Formula & Space group & Case & observed & Theory & Remark & Result \\
\hline
Mg3Zn3S4Se2 & Cm & Al substituting for Zn (site 1 of 3), 11.1% Al & - & hybrid DFT (HSE06) & doubtful: the k-mesh, or the interpolation on it, may be too coarse & calculated widest gap near the Fermi level 3.254 eV \\
KCuHfS$_3$ & Cmcm & - & optical gap 1.7 eV (roughly, at an unstated temperature, by diffuse reflectance, on a powder) & hybrid DFT (HSE06) & - & calculated widest gap near the Fermi level 1.688 eV; calculated gap between filled and empty levels 1.688 eV \\